Calculated properties

At the LAK level, N_O (5-fold site) in Ca6TiO8 (Fm-3m) (6.25% N-doped) (remark: doubtful: the cells may be in different spin or electronic states, so their differences needn't come from the stated change) shows a calculated max. energy gap near EF of 2.849 eV and a calculated electronic gap between occupied and empty levels of 0.000 eV.

At the HSE06 level, hexagonal K3Bi (P63/mmc) shows a calculated max. energy gap near EF of 0.565 eV and a calculated electronic gap between occupied and empty levels of 0.565 eV.

According to r²SCAN, HfTi2GeO8 (Pm) has a calculated max. energy gap near EF of 3.349 eV and a calculated electronic gap between occupied and empty levels of 3.349 eV.

According to HSE06, Cd2ZnS2Se (Cm) has a calculated max. energy gap near EF of 1.885 eV and a calculated electronic gap between occupied and empty levels of 1.885 eV.

At the HSE06 level, F_O (site 1 of 2) in Na5InO4 (Pmmn) (1 in every 16 substituted) shows a calculated max. energy gap near EF of 2.956 eV and a calculated electronic gap between occupied and empty levels of 0.000 eV.

According to HSE06, Sb substituting for Te in LaYO2Te (I4mm) (1 in 5) (remark: doubtful: a hybrid seldom loses a moment, so this one has probably kept a false state from its start) has a calculated max. energy gap near EF of 1.699 eV, a calculated electronic gap between occupied and empty levels of 0.000 eV, a M_tot per cell of 0.000 μB and a maximum local spin moment of 0.000 μB.

Experiment gives undoped PbO (litharge (α, tetragonal), P4/nmm) a band gap of 1.9 eV. According to SCAN, Ge substituting for Pb in alpha-PbO (P4/nmm) (1 in 16) has a calculated max. energy gap near EF of 1.117 eV and a calculated electronic gap between occupied and empty levels of 1.117 eV.

According to LDA, Vac_O^0 (site 3 of 3) in beta-Ni2P2O7 (cell size N_atoms = 33) (remark: not the ground state) has a calculated max. energy gap near EF of 0.486 eV and a calculated electronic gap between occupied and empty levels of 0.486 eV.

According to HSE06, YLuO3 (R3c) has a calculated max. energy gap near EF of 6.034 eV and a calculated electronic gap between occupied and empty levels of 6.034 eV.

According to r²SCAN+D3(BJ), O_i^0 in ordered In0.5Ga0.5S0.75Se0.25 (R3m) (cell size N_atoms = 32) has a calculated max. energy gap near EF of 1.326 eV and a calculated electronic gap between occupied and empty levels of 1.326 eV.

According to HSE06, Sr_V in ilmenite-type CuVO3 (R-3) (1 in every 8 substituted) (remark: doubtful) has a calculated max. energy gap near EF of 0.867 eV.

According to HSE06, CsK4CuO2Se (P4/mmm) has a calculated max. energy gap near EF of 2.546 eV and a calculated electronic gap between occupied and empty levels of 2.546 eV.

According to B3LYP, ordered Rb0.5K0.5SbS2 (C2) has a calculated max. energy gap near EF of 2.775 eV and a calculated electronic gap between occupied and empty levels of 2.775 eV.

According to HSE06, CsSrBiBr6 (P312) has a calculated max. energy gap near EF of 4.509 eV and a calculated electronic gap between occupied and empty levels of 4.509 eV.

At the HSE06+D3(BJ) level, Vac_In^0 (site 2 of 4) in ordered In0.5Ga0.5S0.125Se0.875 (Cm) (cell size N_atoms = 48) shows a calculated max. energy gap near EF of 0.768 eV and a calculated electronic gap between occupied and empty levels of 0.000 eV.

Experiment gives undoped MgSiP2 (chalcopyrite, I-42d) a band gap of 2.34 eV (UV-vis-NIR transmittance). According to r²SCAN+D3(BJ)-ATM, Ca substituting for Mg in chalcopyrite MgSiP2 (I-42d) (1 in 10) has a calculated max. energy gap near EF of 1.556 eV and a calculated electronic gap between occupied and empty levels of 1.556 eV.

At the DD-r²SCANH level, Cd_Bi in MnBi2S4 (I41/amd) (1 in every 8 substituted) shows a calculated max. energy gap near EF of 1.904 eV and a calculated electronic gap between occupied and empty levels of 0.000 eV.

At the r²SCAN level, ordered PbSnSe0.75Te1.25 (Cm) shows a calculated max. energy gap near EF of 0.495 eV and a calculated electronic gap between occupied and empty levels of 0.495 eV.

At the DD-PBE0 level, Fr2CdSe2 (Ibam) shows a calculated max. energy gap near EF of 3.013 eV and a calculated electronic gap between occupied and empty levels of 3.013 eV.

At the TM level, a 2D sheet of ZrBrCl shows a calculated max. energy gap near EF of 0.539 eV and a calculated electronic gap between occupied and empty levels of 0.539 eV.

At the r²SCAN level, Si_Ge (site 1 of 2) in ordered Zr0.5Ti0.5GeO4 (P2) (1 in every 4 substituted) shows a calculated max. energy gap near EF of 3.124 eV and a calculated electronic gap between occupied and empty levels of 3.124 eV.

According to HISS, a neutral Cd-on-Zn antisite in Mg2CdZnO4 (Cm) (32-atom cell) has a calculated max. energy gap near EF of 3.476 eV and a calculated electronic gap between occupied and empty levels of 3.476 eV.

At the MS0 level, Mg2STe (R3m) shows a calculated max. energy gap near EF of 2.307 eV and a calculated electronic gap between occupied and empty levels of 2.307 eV.

At the r²SCAN level, Ge substituting for Al in AlVO4 (F-43m) (1 in 8) shows a calculated max. energy gap near EF of 3.532 eV and a calculated electronic gap between occupied and empty levels of 0.000 eV.

At the HSE06 level, InCrGaF6 (C2) shows a calculated max. energy gap near EF of 3.583 eV, a calculated electronic gap between occupied and empty levels of 3.583 eV and a maximum local spin moment of 3.362 μB.

According to PBEsol, Cd_In (site 3 of 6) in a sheet of ordered In0.75Ga0.25Te0.125Se0.875 (1 in every 12 substituted) has a calculated max. energy gap near EF of 1.114 eV and a calculated electronic gap between occupied and empty levels of 0.110 eV.

Experiment gives MgGeP2 (sphalerite, F-43m) a band gap of 2.0 eV. At the HSEsol level, chalcopyrite MgGeP2 shows a calculated max. energy gap near EF of 1.943 eV and a calculated electronic gap between occupied and empty levels of 1.943 eV.

At the r²SCAN level, HgZn2S3 (R3) shows a calculated max. energy gap near EF of 1.377 eV and a calculated electronic gap between occupied and empty levels of 1.377 eV.

According to DD-r²SCANH, Ge_P in PbBiPO5 (P-1) (1 in every 6 substituted) has a calculated max. energy gap near EF of 3.159 eV, a calculated electronic gap between occupied and empty levels of 2.062 eV, a M_tot per cell of 1 μB and a maximum local spin moment of 0.212 μB.

Experiment gives undoped GeO2 (rutile, P42/mnm) a band gap of 4.68 eV (10 K, optical absorption). At the DD-PBE0 level, Sn substituting for Ge in α-cristobalite GeO2 (P41212) (1 in 8) shows a calculated max. energy gap near EF of 6.980 eV and a calculated electronic gap between occupied and empty levels of 6.980 eV.

According to AK13, BiSe2 (P-1) has a calculated max. energy gap near EF of 1.180 eV and a calculated electronic gap between occupied and empty levels of 1.180 eV.

According to HSEsol, Se_S^0 (site 1 of 2) in Pb6S2Se3Te (P3m1) (cell size N_atoms = 36) has a calculated max. energy gap near EF of 0.779 eV and a calculated electronic gap between occupied and empty levels of 0.779 eV.